DFT results

DFT (r2SCAN) predicts that triclinic Mn4Fe3Ga2 (#2) has a magnetization M of 0.00 Bohr magnetons per atom.

DFT (r2SCAN) gives Li2Rh3Si5 (Ibam) a theoretical band-gap energy of 0.00 eV.

DFT (r2SCAN) predicts that a tetragonal LaIrSi3(110) slab (#107) has a surface energy per unit area of 1.40 J/m².

DFT (r2SCAN) predicts that a triclinic ScSeS(011) slab (#2) has a VBM depth below vacuum of 6.17 eV.

DFT (r2SCAN) gives rhombohedral NaAl2TaN4 (#166) a shear modulus G of 106 GPa and a Young modulus of 261 GPa.

phonons alone in PBEsol, at 300 K gives trigonal Y3C12Se2 (#164) an electronic mean free path ℓ at T = 300 K of 6.5 nm.

DFT (r2SCAN) predicts that orthorhombic Ta3B4 (#71) has a ρ of 13.49 g cm⁻³, a decomposition energy (negative if stable) of 0 meV/atom, an energy of cohesion of 7.77 eV/atom and a total DOS at the Fermi energy of 0.24 per eV per atom. When Ta3B4 (Immm) is measured, the density is 13.6 g/cm³ (Nb3B4 type, X-ray).

evGW0 predicts that hexagonal BeO (beryllium monoxide) (#186) has a theoretical band-gap energy of 11.48 eV. Experimentally, BeO (wurtzite, P63mc) has a band gap of 10.6 eV.

r²SCAN+U predicts that trigonal CaUF6 (#157) (remark: the magnetic order is undecided) has a maximum local magnetic moment of 1.65 Bohr magnetons, a magnetisation μ_0M of 0.23 T and an energy of the lowest non-ferromagnetic order relative to the ferromagnetic state of 0.0 meV per magnetic atom.

hybrid DFT (HSE06) gives perovskite strontium hafnium sulfide a theoretical direct gap E_g^dir of 2.31 eV.

hybrid DFT (HSE06) gives rhombohedral MnSb2S4 (#166) a theoretical direct gap E_g^dir of 1.29 eV.

DFT-PBEsol gives monoclinic Y2Sc4SiS5 (#12) an E_f of -1.84 eV/atom.